{"compound": "TaNbC2", "space_group": "P-6m2", "method": "DFT (PBEsol)", "average volume per atom [A^3/atom]": 12.9}
{"compound": "ordered Cs0.5Rb0.5O3Cl", "space_group": "#160", "system": "tellurium on the chlorine site (site 2 of 2), 1 in 6", "method": "MACE-MPA-0+D3(BJ) (machine-learned potential)", "energy of substitution [eV]": -1.78}
{"compound": "HfSSe", "space_group": "#156", "method": "HSE06@PBE", "calculated Eg [eV]": 1.36}
{"compound": "Ba4ICl7", "space_group": "Pm", "system": "neutral H interstitial, 24-atom cell, from the pure elements", "method": "PBEsol+D3(BJ)", "remark": "doubtful: it includes the strain energy of another functional's geometry", "ΔEf [eV]": 2.06}
{"compound": "HfNb2TiO8", "space_group": "Pmmm", "method": "DFT (PBEsol)", "calculated Eg [eV]": 0.00}
{"compound": "ordered InTe0.5Se0.5", "space_group": "#8", "system": "freestanding sheet, 2 layers", "method": "r2SCAN+D3(BJ)", "remark": "doubtful", "ionisation energy [eV]": 5.63}
{"compound": "Ge3STe2", "space_group": "#8", "system": "neutral tellurium vacancy (site 2 of 2), 24-atom cell", "method": "DFT (PBE)", "calculated width of the largest electronic gap close to EF [eV]": 0.409, "calculated occupied-unoccupied gap [eV]": 0.409}
{"compound": "NbW3C4", "space_group": "#44", "method": "PET-OMat-S (machine-learned potential)", "average volume per atom [A^3/atom]": 10.8}
{"compound": "YInN2", "space_group": "#166", "method": "HSE06@PBE", "calculated width of the largest electronic gap close to EF [eV]": 2.774, "calculated occupied-unoccupied gap [eV]": 2.774}
{"compound": "2H-gallium monophosphide(10-10) slab", "system": "13.3 Å film", "experiment": "GaP (P63mc): band gap 2.19 eV (nanostructure, film, 10 K, photoluminescence excitation)", "method": "PBE0@PBE", "calculated minimum direct band gap [eV]": 2.892}
{"compound": "ordered Sc0.6In0.2Al0.2N(110) slab", "space_group": "#107", "system": "4.5 Å film", "method": "DFT (PBEsol)", "avg. NN distance rNN [Å]": 2.084, "distance between the top and bottom atomic planes of the slab [Å]": 2.360, "minimum nearest-neighbour distance [Å]": 1.943}
{"compound": "Nb2CSb MAX phase(11-20) slab", "space_group": "#194", "system": "8.3 Å film", "method": "PET-OMAD-S (machine-learned potential)", "surface energy σ [J/m2]": 2.02}